| Crystal | Space group | System | observed | Method | Remark | Result |
|---|---|---|---|---|---|---|
| chalcopyrite GaCuS2 | I-42d | structure relaxed at the r²SCAN level | band gap 2.5 eV (chalcopyrite, 298 K, direct) | HSE06 with spin-orbit coupling | - | computed least direct gap 2.14 eV |
| ScNi2 | Fd-3m | - | - | r²SCAN+D3 | - | spin moment of Sc 0.00 μB; spin moment of Ni 0.00 μB |
| marcasite FeTe2 | Pnnm | - | band gap 0.92 eV (thermal gap) | PBE+U | - | computed band gap 0.00 eV |
| B20 CoSi | - | - | formation enthalpy -100 kJ/mol (298 K) | BLYP | - | formation energy -0.29 eV/atom |
| Heusler Pd2LiGe | - | - | a = 6.008 Å (Heusler L21, 300 K, powder XRD) | rVV10 | - | lattice constant a 6.132 Å |
| CoFe2O4 | Imma | - | - | LAK | - | lattice constant a 5.963 Å; lattice constant b 5.935 Å; lattice constant c 8.474 Å |
| tetragonal Tl6SI4 | P4/mnc | - | volume 36.69 Å³/atom (293 K, diffraction) | r²SCAN+rVV10 | - | volume 36.5 Å³/atom |
| monoclinic PbAg7P3S12 | P21/c | - | - | revTPSS | it relaxed far from the starting structure | lattice constant a 10.674 Å; lattice constant b 9.731 Å; lattice constant c 21.423 Å; cell angle β 118.31 degrees |
| orthorhombic AlYO3 | Pnma | - | formation enthalpy -1813.4 kJ/mol (perovskite, 298 K) | optB86b-vdW | - | formation energy -3.57 eV/atom |
| tetragonal LaB4 | P4/mbm | - | - | LAK | - | formation energy -0.56 eV/atom |
| scheelite WCaO4 | - | - | shear modulus 37 GPa, Young's modulus 96 GPa, Poisson's ratio 0.293 (tetragonal, 295 K, Hill average of single-crystal elastic constants), C11 150.6 GPa (4.2 K, ultrasound velocities), C12 55.4 GPa (single crystal, 293 K), C13 50.4 GPa (single crystal, 293 K) | SCAN | - | isotropic shear modulus 38.8 GPa; isotropic Young's modulus 102 GPa; isotropic Poisson's ratio 0.316; elastic constant C11 159 GPa; elastic constant C12 65.4 GPa; elastic constant C13 60.0 GPa |
| YCrO4 | I41/amd | - | - | vdW-DF2 | - | formation energy -3.00 eV/atom |